Calculated properties

We ran GFN1-xTB (tight binding) on As1 Ga3 In1 P3 [P1] and found that its atomic volume is 23 Å³ per atom.
We ran PBEsol on Bi1 Nb1 O4 [Pmn21] and found that its atomic volume is 14 Å³ per atom. Measurements on Bi1 Nb1 O4 (P-1) find a volume of 13.55 Å³/atom (diffraction).